{"formula": "CdZn3Se2Te2", "sg": "P3m1", "case": "(11-20) surface, 4.2 Å film", "xc": "PBEsol", "surface formation energy [J/m2]": 0.21}
{"formula": "AcZn2PN4", "sg": "I-42m", "case": "neutral N vacancy, 32-atom cell", "xc": "N12", "remark": "doubtful: the moment doesn't fit the electron count, so bands are partly filled on this k-mesh", "calculated width of the largest electronic gap close to E_F [eV]": 1.384, "calculated occupied-unoccupied gap [eV]": 0.000}
{"formula": "Zr₄Co₃RuSi₄", "sg": "P-1", "xc": "r2SCAN", "mean separation ⟨d⟩ between ruthenium and its 6 closest neighbors [angstrom]": 2.504}
{"formula": "Mn₃Sn₂", "sg": "R-3m", "case": "(10-11) face, 17.8 Å thick film", "xc": "PBEsol", "remark": "not the ground state; doubtful: the cells may be in different spin or electronic states, so their differences needn't come from the stated change", "magnetic moment [Bohr magnetons per atom]": 0.42}
{"formula": "Bi2OSF2", "sg": "Pmc21", "case": "Sn substituting for Bi (7-fold site), 1 in 8", "xc": "r²SCAN+D3(BJ)", "net magnetic moment of the simulation cell (spin only) [μB]": 1, "max. atomic spin moment m_s [μB]": 0.162}
{"formula": "ω-titanium", "case": "substitutional cobalt impurity (11-fold site), 1 of 36 replaced", "xc": "HSE06", "D(E) averaged from about 0.4 eV below to about 0.4 eV above E_F [states/eV per atom]": 0.625}
{"formula": "CdHg₂S₂Se", "sg": "Cmc2₁", "case": "tellurium incorporated on the sulfur sublattice, 1 of 12 replaced", "xc": "HSE12+SOC", "calculated width of the largest electronic gap close to E_F [eV]": 0.929, "calculated occupied-unoccupied gap [eV]": 0.929}
{"formula": "CuGa2Te4", "sg": "I-42m", "case": "(101) surface, 15.5 Å film", "xc": "HISS", "D(E) averaged from about 0.2 eV below to about 0.2 eV above E_F [states/eV per atom]": 0.463}
{"formula": "iron dititanate (FeTi₂O₅)", "sg": "P-1", "case": "neutral vacancy on the oxygen sublattice (next to 1 Fe and 3 Ti), 32-atom cell, chemical potentials of the pure elements", "xc": "r²SCAN+rVV10", "E_f [eV]": 5.48}
{"formula": "WMoS₃Se", "sg": "Imm2", "case": "vanadium incorporated on the molybdenum sublattice (site 1 of 2), 1 of 4 replaced", "xc": "r²SCAN+D3(BJ)", "calculated width of the largest electronic gap close to E_F [eV]": 0.683, "calculated occupied-unoccupied gap [eV]": 0.000}
{"formula": "MgScZr₂", "sg": "P4mm", "case": "(110) face, 11.1 Å thick film", "xc": "r2SCAN", "work function [eV]": 3.53}
{"formula": "K₂BaMnV₂O₈", "sg": "P-3m1", "case": "neutral barium-on-potassium antisite, periodic cell with 28 atoms", "xc": "r2SCAN", "net magnetic moment of the simulation cell (spin only) [μB]": 11, "max. atomic spin moment m_s [μB]": 4.285}
{"formula": "Ba₄Sr₅Ir", "sg": "I4/mmm", "case": "neutral vacancy on the barium sublattice, periodic cell with 30 atoms", "xc": "OFR2", "D(E) averaged from about 0.4 eV below to about 0.4 eV above E_F [states/eV per atom]": 1.186}
{"formula": "Ca2MgCoRh", "sg": "C2/c", "xc": "PBEsol", "ν_H": 0.322, "longitudinal acoustic velocity (polycrystalline average) [km/s]": 4.712, "isotropic aggregate V_S [km/s]": 2.415, "Debye temperature from elastic constants [K]": 294.0}
{"formula": "FePt₂", "sg": "I4₁/amd", "case": "(001) face, 23.0 Å thick film", "xc": "MEAM (force field)", "surface formation energy [J/m2]": 2.69}
{"formula": "Ti₆SnSb₂", "case": "thin (10-10)-oriented layer, approximately 12 Å thick, indexed in the ordered unit cell, with Ta on the outermost Ti sites", "xc": "PBEsol", "work function [eV]": 4.20}
{"formula": "trititanium aluminide (Ti₃Al)", "sg": "P6₃/mmc", "case": "niobium incorporated on the aluminum sublattice, 1 of 6 replaced", "xc": "HSE06", "remark": "doubtful: it includes the strain energy of another functional's geometry", "ΔE_sub [eV]": 1.92}
{"formula": "Hf₂ZrNbN₄", "sg": "R-3m", "case": "(11-20) face, 7.9 Å thick film", "xc": "r²SCAN+D3(BJ)", "D(E) averaged from about 0.2 eV below to about 0.2 eV above E_F [states/eV per atom]": 0.477}
{"formula": "SrMg2I6", "sg": "C2/m", "case": "sheet, 2 layers", "xc": "rev-vdW-DF2", "ionization potential [eV]": 6.60}
{"formula": "Nb₄Rh", "sg": "R-3m", "case": "neutral vacancy on the niobium sublattice (next to 5 Nb and 3 Rh), periodic cell with 35 atoms", "xc": "HSE12", "D(E) averaged from about 0.4 eV below to about 0.4 eV above E_F [states/eV per atom]": 0.587}
{"formula": "BaSrSi", "sg": "Pnma", "case": "(100) surface, 4.2 Å film", "xc": "r2SCAN", "conduction band minimum below the vacuum level [eV]": 1.84}
{"formula": "Ni₈N", "sg": "Fm-3m", "case": "(111) face, 4.1 Å thick film", "xc": "optPBE-vdW", "D(E) averaged from about 0.2 eV below to about 0.2 eV above E_F [states/eV per atom]": 1.713}
{"formula": "Co₃B₂O₆ kotoite", "xc": "HSE06", "remark": "not the ground state", "unit-cell parameter a [angstrom]": 4.526, "unit-cell parameter b [angstrom]": 5.483, "cell parameter along the c axis [angstrom]": 8.422, "experiment": "a = 4.529, b = 5.462, c = 8.436 Å (diffraction, on the paper's own axes)"}
{"formula": "Pd₅Ni", "sg": "P4/mmm", "case": "(101) face, 10.6 Å thick film", "xc": "HSE06", "remark": "doubtful: it includes the strain energy of another functional's geometry", "surface formation energy [J/m2]": 1.32}
{"formula": "Zr3SnO8", "sg": "P-43m", "xc": "r2SCAN", "bulk modulus B_0 [GPa]": 228}
{"formula": "Ba4Mg3ZnGe4", "sg": "Imm2", "xc": "HSE06", "remark": "doubtful: it includes the strain energy of another functional's geometry", "mixing energy relative to BaZnGe and BaMgGe in the P63/mmc structure [meV atom⁻¹]": 8.356}
{"formula": "Ti₂MnIr₂CuGa₂", "sg": "P-4m2", "case": "neutral titanium-on-copper antisite, periodic cell with 32 atoms", "xc": "SCAN+rVV10", "D(E) averaged from about 0.4 eV below to about 0.4 eV above E_F [states/eV per atom]": 0.494, "spin polarization around the Fermi energy [%]": 7.78, "net magnetic moment of the simulation cell (spin only) [μB]": 16.53, "max. atomic spin moment m_s [μB]": 3.590}
{"formula": "AgHS", "sg": "Aem2", "case": "two-dimensional structure, layer number N = 1", "xc": "r²SCAN+D3(BJ)", "conduction-band effective mass [m₀]": 0.43}
{"formula": "Pd₂CuSn", "sg": "P4/mmm", "xc": "HISS", "D(E) averaged from about 0.4 eV below to about 0.4 eV above E_F [states/eV per atom]": 0.366}
{"formula": "Ba₃CrN₃", "sg": "P6₃/m", "case": "(0001) face, 8.1 Å thick film", "xc": "r²SCAN+rVV10", "surface formation energy [J/m2]": 0.75}
{"formula": "Mg₃PdIn", "sg": "C2/m", "case": "(001) face, 8.7 Å thick film", "xc": "PBEsol", "surface formation energy [J/m2]": 0.80}
{"formula": "BaMgS₂", "case": "thin (001)-oriented layer, approximately 9 Å thick, indexed in the ordered unit cell, with Sr on the outermost Ba sites", "xc": "r2SCAN", "conduction band minimum below the vacuum level [eV]": 1.87}